Calculated properties

wurtzite cadmium(II) oxide, +2% uniaxial strain along [1-100] | r2SCAN | volume per atom: 16 Å³/atom [experiment: unstrained CdO (Fm-3m): volume 12.94 Å³/atom (diffraction)]
Al2In2PSb3 in P3m1 | PBEsol | volume per atom: 29 Å³/atom